DFT results

tetragonal AgO in P42/mmc, (001) in-plane biaxial strain of -1.6% by LDA -> theoretical energy band gap 0.00 eV; vs expt.: unstrained AgO (P21/c): band gap 1.1 eV (upper end of a quoted experimental range)
CdSnO2 in P4/nmm, at 3 GPa by LDA -> theoretical energy band gap 0.96 eV
orthorhombic ordered CdS0.5Se0.5 in Pmn21 by revPBE -> theoretical energy band gap 0.78 eV
orthorhombic ordered Ge0.25Si0.75 in Fmm2 by PBE0 -> theoretical energy band gap 1.31 eV
tetragonal SnCO4 in I-4 by HSE06@PBE -> theoretical energy band gap 4.34 eV
hexagonal ordered GaSe0.5S0.5 in P-6m2 by SCAN -> theoretical energy band gap 1.35 eV
cubic PtPdSi in F-43m by RPBE -> theoretical energy band gap 0.00 eV
hexagonal Ni6GaSn in P-6m2 by PBEsol -> theoretical energy band gap 0.00 eV
orthorhombic TlScTi2S6 in Pmm2 by PBE0 -> theoretical energy band gap 1.55 eV
monoclinic SnSi11 in Cm by PBE -> theoretical energy band gap 0.29 eV
tetragonal ordered Hf0.25Zr0.75S2 in P4/mmm, under 5 GPa pressure by GFN1-xTB (tight binding) -> theoretical energy band gap 0.00 eV
BaMgSeTe in R3m, on the lattice of BaMgSTe by optB86b-vdW -> theoretical energy band gap 1.52 eV
α-Li3Sb by GW (G0W0@PBE) -> theoretical energy band gap 1.10 eV; vs expt.: band gap 1.0 eV (α, Na3As type, thermal gap, approximate)
orthorhombic KScTi2O6 in Amm2 by HSE06 -> theoretical energy band gap 4.00 eV
rhombohedral BiSbSe2Te in R3m, [1-100] axis strained uniaxially by -1% by HSE06@PBE (remark: doubtful: the gap is so narrow that the bands may be crossed or inverted) -> theoretical energy band gap 0.06 eV; vs expt.: unstrained BiSbSe2Te (phase not stated): band gap 0.3 eV (single crystal, approximate, bulk gap of topological insulator)
monoclinic B4N3P in Cm by PBE -> theoretical energy band gap 1.42 eV
trigonal ordered In0.5Al0.5Sb in P3m1, (0001) in-plane biaxial strain of -1.2% by PBEsol -> theoretical energy band gap 0.17 eV
tetragonal Sc2InAlN4 in I-4m2, (100) in-plane biaxial strain of +1.6% by PBE0 -> theoretical energy band gap 3.31 eV
tetragonal CaZrO3 in P4mm, using the PbZrO3 cell parameters by PBEsol -> theoretical energy band gap 3.12 eV
rhombohedral CuGaO2 in R3m, +2.4% biaxial strain in (10-10), no Poisson relaxation by PBE+D3(BJ) -> theoretical energy band gap 0.00 eV; vs expt.: unstrained CuGaO2 (delafossite): optical gap 3.6 eV (direct absorption edge)
trigonal HfAsI in P3m1, (0001) in-plane biaxial strain of +2% by WC -> theoretical energy band gap 1.22 eV
trigonal Cd3Mg3S5Te in P3m1, applied [0001]–[1-100] shear of +6.75% by PBE0@PBE -> theoretical energy band gap 1.65 eV
orthorhombic ZnGeN2 in Pna21 by rSCAN -> theoretical energy band gap 2.05 eV; vs expt.: band gap 3.2 eV
orthorhombic Ba2FeNbO6 in Amm2, NM calculation by PBE -> theoretical energy band gap 0.00 eV